Calculated properties

At the r2SCAN level, In₃Ag (P4/mmm) shows a mean carrier speed at the Fermi energy of 10.51 10⁵ m/s.

At the PBE level, MnTe (P6₃/mmc) (under 6 GPa) shows a mean carrier speed at the Fermi energy of 2.590 10⁵ m/s and a maximum site-projected spin moment of 3.120 μB. Experimentally, MnTe (P63/mmc) has an ordered moment of 4.62 μB (for Mn, at 2 K, by neutron diffraction, on a single crystal).

According to PBE+D3(BJ), S (Pm3̄m) (remark: doubtful) has a mean carrier speed at the Fermi energy of 14.89 10⁵ m/s.

At the LDA level, AuCu3-type In₃Sc (uniaxially strained by -2.4% along [111]) (remark: doubtful) shows a mean carrier speed at the Fermi energy of 5.653 10⁵ m/s.

According to PBEsol, In₂NAs (R3m) (remark: doubtful) has a mean carrier speed at the Fermi energy of 3.782 10⁵ m/s.

According to SCAN, SnZn₂Cd (F4̄3m) has a mean carrier speed at the Fermi energy of 10.51 10⁵ m/s.

According to vdW-DF-C09, Ag2CuSn (P3m1) (at 2.5 GPa) (remark: doubtful) has a mean carrier speed at the Fermi energy of 10.42 10⁵ m/s.

At the PBE level, EuTe (Fm3̄m) (uniaxially strained by -2% along [111]) shows a mean carrier speed at the Fermi energy of 1.665 10⁵ m/s and a maximum site-projected spin moment of 6.791 μB. Experimentally, unstrained EuTe (NaCl type, Fm-3m) has an ordered moment of 6.94 μB (for Eu, extrapolated to 0 K).

At the PBE level, InGaNSb (P3m1) (+2% biaxial strain in the (0001) plane) (remark: doubtful) shows a mean carrier speed at the Fermi energy of 4.196 10⁵ m/s and a strain energy E_s of 6.931 meV per atom.

According to SCAN, NiAs-type MoN (P6₃/mmc) has a mean carrier speed at the Fermi energy of 7.392 10⁵ m/s.

At the PBEsol level, NbCrCN (R3m) (at the lattice parameters of TiNbCN) shows a mean carrier speed at the Fermi energy of 4.504 10⁵ m/s and a maximum site-projected spin moment of 2.424 μB.

At the r2SCAN+rVV10 level, AgCuCoTi (P4mm) (remark: doubtful) shows a mean carrier speed at the Fermi energy of 2.330 10⁵ m/s.

According to PBEsol, D022 Al₃Zr (at the lattice parameters of ZrGa₃) (remark: doubtful) has a mean carrier speed at the Fermi energy of 6.397 10⁵ m/s and a bare in-plane plasma frequency ω_p,ab of 4.842 eV.

At the optB88-vdW level, B2 WMo (Pm-3m) (remark: doubtful) shows a mean carrier speed at the Fermi energy of 5.861 10⁵ m/s.

At the r2SCAN level, NiSe (P4₂/mmc) shows a mean carrier speed at the Fermi energy of 1.589 10⁵ m/s.

At the LDA (VWN) level, BiSi₃ (Im3̄m) (+1% equibiaxial strain in (001)) (remark: doubtful) shows a mean carrier speed at the Fermi energy of 8.850 10⁵ m/s.